Computed values

1. GeO7Sc2Si in Cm, monoclinic, -0.75% (001) biaxial strain: rigid-ion Morse (force field) volume 12.0 Å³ per atom
2. RhSn2 in I4/mcm, tetragonal, +2% (110) biaxial strain: HSE06 density of states within about 0.2 eV of the Fermi level 0.312 states/eV per atom, energy relative to the unstrained cell 10.85 meV/atom, mean in-plane stress, positive in tension 4.226 GPa
3. Cd5MgS2Te4 in P3m1, trigonal: PBEsol lowest optical phonon at the zone centre (negative if imaginary) 19.05 cm⁻¹
4. Cu2MgSnTe4 in I-42m, tetragonal: PBEsol volume 29.4 Å³ per atom
5. PbSe2 in I4/mcm, tetragonal: PBEsol (remark: without LO-TO splitting) highest zone-center phonon 258 cm⁻¹
6. InMn in P6/mmm, hexagonal: PET-OMat-S (machine-learned potential) volume 20.4 Å³ per atom
7. LaSiZn in P4/nmm, tetragonal: HISS volume 23.2 Å³ per atom
8. CrCu2InO4 in C2/m, monoclinic: AM05 (remark: not the ground state) magnetic moment 0.00 μB per atom
9. PdF2-type F2Mg: r²SCAN bulk modulus 120 GPa; vs observed: bulk modulus = 123 GPa (PdF2 type)
10. Ag2BaS2SiTe2 in C2, monoclinic: AM05 (remark: doubtful: it includes the strain energy of another functional's geometry) formation energy -0.65 eV per atom
11. La2Ir3Ga in R-3m: PBEsol elastic constant C33 267.3 GPa, elastic constant C44 24.17 GPa, Drude plasma energy (mean over directions) 3.507 eV, Drude plasma energy (in the basal plane) 3.584 eV, Drude plasma energy (along c) 3.349 eV, resistivity times mean free path, ρλ (mean over directions) 19.94 10⁻¹⁶ Ω m²
12. PtCuAl in P-3m1: r²SCAN resistivity times mean free path, ρλ (along c) 9.407 10⁻¹⁶ Ω m²
13. wurtzite GaN in P6_3mc, hexagonal: PBEsol (remark: without LO-TO splitting) highest zone-center phonon 678 cm⁻¹; vs observed: highest zone-centre phonon = 692 cm⁻¹ (300 K, inelastic x-ray scattering)
14. Cd2Zn2SeS3 in C2: HSE06 electron effective mass 0.17 electron masses
15. MgOSr3 in Pm-3m, cubic: PBEsol (remark: without LO-TO splitting) highest zone-center phonon 194 cm⁻¹
16. HfNa2S3SeZn in Cm, monoclinic: r²SCAN volume 25.9 Å³ per atom
17. NbO6SnTa in Cm, monoclinic, +1% (001) biaxial strain: HSE06 theoretical smallest direct gap 3.775 eV, energy relative to the unstrained cell 1.850 meV/atom, mean in-plane stress, positive in tension 1.901 GPa
18. Y2Co2RhSi in C2/m: HSE06 lowest optical phonon at the zone centre (negative if imaginary) 104.1 cm⁻¹
19. chalcopyrite ZnGeP2 in I-42d, +1.2% biaxial strain in the (001) plane: r²SCAN volume 20.1 Å³ per atom; vs observed: unstrained ZnGeP2 (I-42d): volume = 20.05 Å³/atom (diffraction)
20. CuPt5 in P-62m, hexagonal: PET-OMat-S (machine-learned potential) elastic constant C44 30.46 GPa, Poisson's ratio (Hill average) 0.403, longitudinal speed of sound in a polycrystal 3.843 km/s, transverse speed of sound in a polycrystal 1.552 km/s, elastic Debye temperature 211.4 K
21. AlBiMg2O6 in R3, rhombohedral: MS-PBEl formation energy -2.09 eV per atom
22. MoV2W in Pmmm, orthorhombic: HSEsol volume 14.0 Å³ per atom
23. Al2As2Cs2S in C2/m, monoclinic: LDA (remark: without LO-TO splitting) highest zone-center phonon 417 cm⁻¹
24. Al2Mo3W3 in R32, rhombohedral: r²SCAN resistivity from phonons at 300 K (in the basal plane) 25.76 μΩ cm, resistivity from phonons at 300 K (along c) 25.60 μΩ cm, electron-phonon coupling constant λ 0.415, electrons' mean free path at 300 K 5.596 nm
25. Cd3S4Zn in P-43m, cubic: PET-OMAD-S (machine-learned potential) energy of mixing from ZnS and CdS in the F-43m structure 9.179 meV/atom
26. HfTiSi4C6 in Cm: r²SCAN density 4.884 g/cm³, mean distance to the nearest neighbour 1.920 Å, lattice constant a 5.532 Å, lattice constant b 9.729 Å, lattice constant c 5.521 Å, β of the conventional cell 110.0 °
27. AgAuCuTe4V in P222, orthorhombic: r²SCAN volume 29.5 Å³ per atom
28. LiC2HO2 in P-1, triclinic: optB86b-vdW theoretical smallest direct gap 3.313 eV
29. SSe3Zn4 in P3m1, trigonal, -1.5% biaxial strain in (0001), no Poisson relaxation: r²SCAN mean distance to the nearest neighbour 2.383 Å, shortest distance from S to its first shell of neighbours 2.321 Å, longest distance from S to its first shell of neighbours 2.359 Å
30. Lu3P2Se in Immm, orthorhombic: PBEsol+U+SOC density of states within about 0.2 eV of the Fermi level 0.233 states/eV per atom
31. AuK2Sb in Cmcm, orthorhombic: LDA bulk modulus 23 GPa
32. GeNiTa in P-62m, hexagonal: PET-OMat-S (machine-learned potential) formation energy -0.34 eV per atom